Simulation summary

According to HSE06 with spin-orbit coupling, rock-salt PbSe (after r2SCAN+rVV10 structural relaxation) has a computed band gap of 0.1 eV. As measured, it has a band gap of 0.26 eV (295 K, optical absorption edge).

According to vdW-DF2, MgCu2-type Al2La has an E_f of -0.5 eV per atom. Measurements on it find a formation enthalpy of -150.7 kJ/mol, or -0.5206 eV/atom.

At the B3LYP level, 3R-CuLaO2 shows a computed minimum direct band gap of 4.50 eV.

According to RPBE, spinel Ga2ZnO4 [No. 227] (remark: of the electrons alone, at long wavelengths) has an optical index n of 2.08 and a birefringence δ of 0.000. When it is measured, the refractive index is 2.074 (spinel, single crystal, at 300 nm, ellipsometry).